Computed values

Measurements on FeAsO4 (P21/c) find a volume of 12.36 Å³/atom (diffraction). At the r2SCAN+U level, FeAsO4 in P-1 shows a mean atomic volume of 13.7 Å³/atom.
According to r2SCAN meta-GGA, Cu1 Ni1 Zn2 in Pmmn, No. 59 has a mean atomic volume of 12.0 Å³/atom.
According to r2SCAN meta-GGA, B6 Nd2 Re3 in C2/c, No. 15 has a mean atomic volume of 12.4 Å³/atom.
According to r2SCAN meta-GGA, SiCH₂ in P3m1, No. 156 has a mean atomic volume of 10.5 Å³/atom.
According to r2SCAN meta-GGA, W2FeNiB2 in Pmn21 has a mean atomic volume of 10.3 Å³/atom.
At the HSEsol level, Nb1 O6 Re1 in R3m, No. 160 shows a mean atomic volume of 13.9 Å³/atom.
At the r2SCAN+rVV10 level, K2SbH in I4mm shows a mean atomic volume of 35.9 Å³/atom.
At the r2SCAN meta-GGA level, Br4 Ca1 Li1 Na1 in Pnma, No. 62 shows a mean atomic volume of 29.2 Å³/atom.
According to r2SCAN meta-GGA, Ba1 Os2 Si2 in I4/mmm, No. 139 has a mean atomic volume of 20.5 Å³/atom.
According to r2SCAN meta-GGA, Ge2 O6 Sn1 in P4₂/mnm, No. 136 has a mean atomic volume of 10.2 Å³/atom.
At the B3LYP level, As12 Be1 Cd7 P4 Si7 Sn1 in P1, No. 1 shows a mean atomic volume of 24.1 Å³/atom.
According to r2SCAN+rVV10, Ga4SbAs3 in P3m1 has a mean atomic volume of 23.9 Å³/atom.
At the r2SCAN+U+rVV10 level, Ca7MnTaW7O32 in P1 shows a mean atomic volume of 12.5 Å³/atom.
According to r2SCAN+rVV10, Ca3 Te6 Y2 in C2/m, No. 12 has a mean atomic volume of 33.3 Å³/atom.
At the r2SCAN meta-GGA level, NaGaGeO4 in R3 shows a mean atomic volume of 14.1 Å³/atom.
As measured, Nd1 O4 Ta1 (C2/c) has a volume of 13.12 Å³/atom (diffraction). At the r2SCAN meta-GGA level, Nd1 O4 Ta1 in P2, No. 3 shows a mean atomic volume of 13.9 Å³/atom.
At the HSEsol level, Cu1 K5 O2 Se1 in P4/mmm, No. 123 shows a mean atomic volume of 26.4 Å³/atom.
At the r2SCAN meta-GGA level, BaAl2As2 in P21/c shows a mean atomic volume of 26.3 Å³/atom.
At the r2SCAN meta-GGA level, As4 Sc8 Se6 Sr1 in P2/m, No. 10 shows a mean atomic volume of 22.9 Å³/atom.
According to r2SCAN meta-GGA, Ti2S3 in P63/mmc has a mean atomic volume of 18.5 Å³/atom.
In experiments on F3 La1 (P63/mmc), the volume is 13.70 Å³/atom (diffraction). At the r2SCAN meta-GGA level, F3 La1 in P6₃/mmc, No. 194 (non-spin-polarized) shows a mean atomic volume of 13.7 Å³/atom.
At the PBE0 level, SrPtGe2Si2O10 in P-421c shows a mean atomic volume of 14.5 Å³/atom.
According to r2SCAN+U, Ti5GeO12 in I-4m2 has a mean atomic volume of 11.3 Å³/atom.
At the r2SCAN meta-GGA level, O32 Pt1 Ti15 in P1, No. 1 shows a mean atomic volume of 10.8 Å³/atom.
According to r2SCAN meta-GGA, Mg1 O7 S2 in P1, No. 1 has a mean atomic volume of 12.7 Å³/atom.
According to r2SCAN meta-GGA, Bi8Al2CrSi9O36 in P1 has a mean atomic volume of 14.1 Å³/atom.
According to r2SCAN meta-GGA, Ca2 Li10 O7 in P3̄m1, No. 164 has a mean atomic volume of 9.3 Å³/atom.
In the lab, ThAl2 (P6/mmm) shows a volume of 23.13 Å³/atom (diffraction). At the r2SCAN meta-GGA level, AlB2-type ThAl₂ shows a mean atomic volume of 23.4 Å³/atom.
At the HSE06 hybrid DFT level, Au1 Ga6 O36 Sc17 in P1, No. 1 shows a mean atomic volume of 11.4 Å³/atom.
At the GGA-PBEsol level, Al26 B54 Lu1 in R3̄m, No. 166 shows a mean atomic volume of 8.6 Å³/atom.
At the r2SCAN meta-GGA level, Al3 Ga1 Mn1 in Imma, No. 74 shows a mean atomic volume of 15.8 Å³/atom.
According to HSE06 hybrid DFT, In1 O6 Te1 Tl1 in P321, No. 150 has a mean atomic volume of 12.8 Å³/atom.